When ordered W$_{0.5}$Mo$_{0.5}$O$_3$ in Imma, No. 74 ((001) biaxial strain, ε = +3%) is calculated with r2SCAN, the atomic volume is 14.6 Å^3/atom.

We ran Tersoff (force field) on 4H-SiC in P63mc (+2% uniaxial strain along [11-20]) and found that its atomic volume is 10.5 Å^3/atom. In experiments on unstrained SiC (24-layer polytype, R3m), the volume is 10.37 Å³/atom (diffraction).

When AlB2-type ThAl$_2$ is calculated with MACE-MPA-0 (machine-learned potential) (remark: without LO-TO splitting), the highest Γ-point phonon frequency is 382 1/cm.

When CoPd$_2$NiGe$_4$ in Pm, No. 6 (+1.5% [001] uniaxial strain) is calculated with AM05, the density of electronic states g(E) within roughly 0.2 eV on either side of the Fermi level is 0.311 states/eV per atom.